DFT results

crystal & space group & system & theory & result & measured \\
\hline
Ba$_{3}$InSb$_{4}$Y & P2$_{1}$2$_{1}$2$_{1}$, no. 19 & - & HSE06 hybrid DFT & calculated least direct gap 1.58 eV; density 5.24 g/cm³ & - \\
ScF3 & R-3c & - & r2SCAN+U+rVV10 & volume 14 Å³ per atom & ScF3 (Pm-3m): volume = 16.15 Å³/atom (300 K, diffraction) \\
CuTe & C2/m, no. 12 & NM calculation & r2SCAN+rVV10 & density 6.93 g/cm³; cohesive energy 3.39 eV/atom; states at Fermi level 0.348 per eV per atom & CuTe (Pmmn): cohesive energy = 578 kJ/mol (heats of formation); CuTe (orthorhombic, Pmmn): density = 7.09 g/cm³ (298 K) \\
MgS$_{4}$Sc$_{2}$ & C2/m, no. 12 & - & a learned potential, harmonic, on a structure that the potential relaxed and DFT didn't & lowest optical phonon at Γ (negative if imaginary) by a learned potential 70 cm⁻¹; highest phonon at Γ without the LO shift by a learned potential 388 cm⁻¹; lowest phonon among the waves that double the cell (negative if imaginary) by a learned potential 42 cm⁻¹; most imaginary phonon (negative, or 0 if there is none) by a learned potential 0 cm⁻¹; top of the phonon spectrum by a learned potential 440 cm⁻¹; mean phonon frequency by a learned potential 237 cm⁻¹ & - \\